compound; symmetry; system; method; remark; result; observed
tetragonal Ti5WCo4; P4/mmm, tetragonal; -; BLYP; -; electronic DOS in a window of about ±0.2 eV centered on the Fermi energy 1.052 states/eV per atom; -
monoclinic Sc4AsP3S8Se8; C2, monoclinic; -; r²SCAN; -; average distance from the Sc site to its 4 nearest neighbors 2.631 angstrom; -
orthorhombic Cu3AgTiTe4; I222, orthorhombic; (001) biaxial strain, ε = -1.6%; ωB97X; -; calculated band gap Eg 5.3 eV; -
tetragonal WFe3Si2; P4/mmm, tetragonal; -; r²SCAN; -; "unit-cell parameter a 2.718 angstrom; c lattice constant 8.989 angstrom; D_calc 10.19 g/cm3; mean distance to the closest neighbouring atom 2.384 angstrom; distance from tungsten to the closest atom in its first coordination shell 2.629 angstrom; maximum first-shell bond length around tungsten 2.718 angstrom"; -
Co2CuAl3; P4/mmm; +1.5% biaxial strain in the (100) plane, other dimensions held; r²SCAN; -; calculated band gap Eg 0.0 eV; -
orthorhombic Au2SnBi; Pmmn, orthorhombic; -; r²SCAN; -; average volume per atom 24 Å^3/atom; -
tetragonal Ti5Fe4Ir; P4/mmm, tetragonal; -; PBEsol; -; net spin moment 0.1 μ_B/atom; -
CaMgCu2P2; P-3m1; -; MACE-MPA-0 (machine-learned potential); -; "shear modulus (VRH average) 33.86 GPa; VRH-averaged elastic modulus E 88.12 GPa; elastic stiffness coefficient c11 166.0 GPa; elastic stiffness coefficient c12 68.79 GPa; elastic stiffness coefficient c13 41.61 GPa; elastic stiffness coefficient c33 82.20 GPa"; -
cubic NbCo2Sn; -; -; PBEsol; -; "electronic DOS in a window of about ±0.2 eV centered on the Fermi energy 1.236 states/eV per atom; average band velocity magnitude at EF 1.638 10⁵ m/s; DOS spin polarization near EF -62.73 %; highest spin magnetic moment among all atomic sites 0.798 μB"; -
Ga4Se3S; P63mc; at 6 GPa; HSE06+D3; -; average volume per atom 21 Å^3/atom; -
YCoMn; Pmma; -; HSE06; -; softest optical mode frequency at q = 0 (negative if unstable) 86.42 cm⁻¹; -
rock-salt lanthanum monosulphide; Fm-3m, cubic; -; r²SCAN; -; bulk modulus B 85 GPa; bulk modulus = 89 GPa (powder, synchrotron X-ray diffraction in a diamond anvil cell)
GaAlSe3; Cmc21; +2% uniaxial strain along [001]; r2SCAN+D3(BJ); -; "unit-cell parameter a 3.767 angstrom; unit-cell parameter b 19.72 angstrom; c lattice constant 6.349 angstrom; D_calc 4.699 g/cm3; mean distance to the closest neighbouring atom 2.417 angstrom; distance from selenium to the closest atom in its first coordination shell 2.379 angstrom"; -
orthorhombic gallium orthovanadate (GaVO4); Pnc2, orthorhombic; -; r²SCAN; -; formation energy per atom -2.3 eV/atom; -
cubic Pb3ZnSe4; P-43m, cubic; -; mBJ; -; electron effective mass 0.36 m₀; -
RbMgSb; P4/nmm; -; PET-OMAD-S (machine-learned potential); without LO-TO splitting; top zone-centre optical mode 251 cm⁻¹; -
tetragonal MoRu2Ni; P4/mmm, tetragonal; +1.6% strain applied along the [100] axis; HSE12; -; "electronic DOS in a window of about ±0.2 eV centered on the Fermi energy 0.329 states/eV per atom; average band velocity magnitude at EF 8.211 10⁵ m/s"; -
trigonal Hg3Be5S7Se; P3m1, trigonal; (10-10) biaxial strain, ε = +1.6%; TM; -; calculated lowest direct band-gap energy E_dir 0.398 eV; -
tetragonal WMn2Ge; P4/mmm, tetragonal; (001) biaxial strain, ε = +2.25%; r²SCAN; -; "unit-cell parameter a 3.043 angstrom; c lattice constant 5.589 angstrom; D_calc 11.76 g/cm3; mean distance to the closest neighbouring atom 2.560 angstrom; distance from manganese to the closest atom in its first coordination shell 2.555 angstrom; maximum first-shell bond length around manganese 3.043 angstrom"; -
trigonal Cr5W4; P-3m1, trigonal; -; PBEsol; -; formation energy per atom 0.1 eV/atom; -
monoclinic Cs2PbZn2S4; C2/m, monoclinic; -; SCAN; -; electron effective mass 0.50 m₀; -
monoclinic C5FeO5; C2/c, monoclinic; under 0.5 GPa; HSE06+D3; -; "unit-cell parameter a 11.54 angstrom; unit-cell parameter b 6.655 angstrom; c lattice constant 9.132 angstrom; D_calc 1.955 g/cm3; mean distance to the closest neighbouring atom 1.202 angstrom; distance from iron to the closest atom in its first coordination shell 1.780 angstrom"; C5FeO5 (C2/c): a = 11.71, b = 6.8, c = 9.28 Å (X-ray diffraction, on the paper's own axes)
monoclinic CrSbBi; C2/m, monoclinic; -; HSE06; -; calculated band gap Eg 0.0 eV; -
rhombohedral BaAu4Sb2; R-3m, rhombohedral; -; r²SCAN; -; formation energy per atom -0.4 eV/atom; -